Calculated properties

| formula | space group | case | theory | result | experiment |
|---|---|---|---|---|---|
| monoclinic Ge2SSe | P21/m | - | rev-vdW-DF2 | volume 22 Å³/atom | - |
| 2H-WSSe | - | shear strain of +3.6% between the [0001] and [11-20] directions | PBE+D3(BJ) | lowest optical phonon at the zone centre (negative if imaginary) 24.62 cm⁻¹; mean electronic relative permittivity 12.47; long-wavelength refractive index (mean over directions) 3.531 | - |
| trigonal Si6GeC5 | P31m | biaxially strained by -1% in the (0001) plane | PET-OMat-S (machine-learned potential) | volume 12 Å³/atom | - |
| Bi2PbTe4 | - | ultrathin sheet | DFT-PBEsol | electron effective mass 0.09 m_e | - |
| tetragonal Fe9DyGe4 | I4/mcm | - | DFT-PBE | volume 14 Å³/atom | - |
| trigonal Cd3Se2Te | P3m1 | - | DFT-PBEsol | lattice constant a 4.401 Å; lattice constant c 21.59 Å; density 5.712 g/cm³; mean distance to the nearest neighbour 2.665 Å | - |
| tetragonal Cr2MgO4 | I41/amd | - | DFT-r2SCAN | bulk modulus 188 GPa | Cr2MgO4 (spinel, Fd-3m): bulk modulus 189 GPa |
| trigonal GaIn2Te4 | P3m1 | - | PBE+D3(BJ) | density of states within about 0.2 eV of the Fermi level 0.470 states/eV per atom | - |
| hexagonal ZnPbS2 | P-6m2 | - | rev-vdW-DF2 | formation energy -0.5 eV/atom | - |
| BP | P-6m2 | - | rev-vdW-DF2 | volume 16 Å³/atom | BP (F-43m): volume 11.77 Å³/atom (diffraction) |
| orthorhombic Au2LiNaGe2 | Imm2 | biaxially strained by +0.8% in the (100) plane | DFT-r2SCAN | lattice constant a 4.282 Å; lattice constant b 6.987 Å; lattice constant c 7.656 Å; density 8.251 g/cm³; mean distance to the nearest neighbour 2.681 Å; shortest distance from Li to its first shell of neighbours 2.985 Å | - |
| tetragonal Al2Pt | I4/mmm | - | PET-OMat-S (machine-learned potential) | volume 15 Å³/atom | Al2Pt (Fm-3m): volume 17.20 Å³/atom (diffraction) |
| WSTe | - | sheet, -0.5% biaxial strain in its plane | DFT-r2SCAN | energy relative to the unstrained cell 0.909 meV/atom; mean in-plane stress, positive in tension -0.743 N/m | - |
| monoclinic InYSi2O7 | C2 | - | SevenNet-l3i5 (machine-learned potential) | formation energy -2.7 eV/atom | - |
| hexagonal Li6PAs | P-6m2 | biaxially strained by +4.5% in the (10-10) plane | AM05 | electron effective mass 0.31 m_e | - |
| Mn2GaAlGe2 | P4mm | -2.4% biaxial strain in the (110) plane, other dimensions held | DFT (LDA) | density of states at the Fermi level 0.821 states/eV per atom; spin polarisation near the Fermi level -71.12 %; largest spin moment on one atom 1.494 μB | - |